Calculations on the point defect Ag(Sb)^× in RbNaAgSb (P21/m) (32-atom cell, from the pure elements) with DFT (PBEsol) yield a defect formation enthalpy ΔHf of 2.57 eV.

Calculations on Ga8P5As3 (R3m) with DFT (r2SCAN) yield a lattice parameter a of 3.911 Å and a lattice parameter c of 76.67 Å.

Calculations on PdNi4 (I4/m) with DFT (PBEsol) yield a polycrystalline transverse sound velocity of 3.009 km s⁻¹ and a Debye temperature from elastic wave velocities of 446.9 K.

Calculations on NiCu11Sn4 (Pmm2) with DFT (r2SCAN) yield a lattice parameter a of 4.276 Å, a unit-cell edge length b of 10.80 Å and a lattice parameter c of 4.806 Å.

With DFT (r2SCAN), we obtain for Ni6In2C (P4/mmm) an electronic DOS in a window of about ±0.4 eV centered on the Fermi energy of 0.619 states/eV per atom.

Calculations on the (10-10) surface of NpIrSn (P-62m) (6.3 Å film) with DFT (PBEsol) yield a surface energy of 1.56 J m-2.

Calculations on LaGaO3 (Imma) with revM06 yield a calculated band-gap energy of 7.38 eV. In the lab, LaGaO3 (Pnma) shows a band gap of 4.4 eV.

With DFT (PBEsol), we obtain for As substituting for O (4-fold site) in orthorhombic CaZrO3 (Pnma) (1 in 24) a net spin magnetic moment per cell of 1 μB and a largest atomic spin magnetic moment of 0.325 μB.

With hybrid DFT (HSE06), we obtain for beta-In2S3 (remark: doubtful: it includes the strain energy of another functional's geometry) a formation enthalpy of -0.68 eV per atom. Experiment gives In2S3 (I41/amd) a formation enthalpy of -355.6 kJ/mol (298 K).

With hybrid DFT (HSE06), we obtain for Fe2Rh8Zn2Sn3Pb (I4/mmm) (remark: doubtful: it includes the strain energy of another functional's geometry) an E_mix (ref. FeRh4ZnPb2 and FeRh4ZnSn2, both P4/mmm) of 3.184 meV per atom.

With DFT (LDA), we obtain for In4AsSb3 (P3m1) an electronic DOS in a window of about ±0.4 eV centered on the Fermi energy of 0.067 states/eV per atom.

With hybrid DFT (HSE06), we obtain for the point defect Sb(Hg) in CuHg2GaSe4 (I-42m) (1 in 8) a calculated widest DOS gap near the Fermi level EF of 0.630 eV and a calculated energy of the lowest unoccupied state relative to the highest occupied state of 0.000 eV.

Calculations on CoAlF6 (R-3) with r2SCAN+rVV10 yield an electronic DOS in a window of about ±0.2 eV centered on the Fermi energy of 0.649 states/eV per atom, a spin polarisation in the vicinity of the Fermi level of -100 % and a largest atomic spin magnetic moment of 3.231 μB.

With r2SCAN-L, we obtain for Co5NiCu4 (P3m1) an electronic DOS in a window of about ±0.4 eV centered on the Fermi energy of 0.808 states/eV per atom, a spin polarisation in the vicinity of the Fermi level of -60.92 % and a largest atomic spin magnetic moment of 1.714 μB.

Calculations on H substituting for O (site 1 of 3) in Mg3V2O8 (Cmce) (1 in 16) with DFT (r2SCAN) yield a net spin magnetic moment per cell of 1 μB and a largest atomic spin magnetic moment of 0.725 μB.

With DFT (PBEsol), we obtain for the point defect O(i)^× in Au3Ag3Al2 (P-62m) (24-atom cell, from the pure elements) a defect formation enthalpy ΔHf of -1.31 eV.

With BEEF-vdW, we obtain for the (001) surface of Au2Ag (I4/mmm) (6.1 Å film) a surface energy of 0.79 J m-2.

With r2SCAN+SOC, we obtain for the La5PtZn4 (110) surface (P4/mmm) (7.8 Å film) an E_vac − EF of 3.03 eV.

Calculations on the WPd4 (10-11) surface (R-3m) (9.5 Å film) with DFT (PBEsol) yield an electronic DOS in a window of about ±0.2 eV centered on the Fermi energy of 1.263 states/eV per atom.

With DFT (PBEsol), we obtain for the point defect Si(In) (site 2 of 2) in KInBr3 (P-3) (1 in 8) (remark: doubtful: the moment doesn't fit the electron count, so bands are partly filled on this k-mesh) a net spin magnetic moment per cell of 0.820 μB and a largest atomic spin magnetic moment of 0.169 μB.

With DFT (r2SCAN), we obtain for the ZrTaW2C4 (010) surface (P21/m) (6.2 Å film) an avg. NN distance rNN of 2.048 Å, a film thickness (nucleus to nucleus) of 5.011 Å and a minimum atomic pair distance r_min of 1.886 Å.

With OFR2, we obtain for the point defect Zn(Ga) (site 1 of 2) in SrGa4O7 (C2/c) (1 in 8) a net spin magnetic moment per cell of 1 μB and a largest atomic spin magnetic moment of 0.377 μB.

Calculations on the point defect v(Hf)^× (5-fold site) in Hf2BN (Cmcm) (32-atom cell, from the pure elements) with DFT (PBEsol) yield a defect formation enthalpy ΔHf of 2.97 eV.

With hybrid DFT (HSE06), we obtain for the point defect Sn(i)^× in CsKZnSn (P21/m) (32-atom cell) a calculated widest DOS gap near the Fermi level EF of 0.484 eV and a calculated energy of the lowest unoccupied state relative to the highest occupied state of 0.484 eV.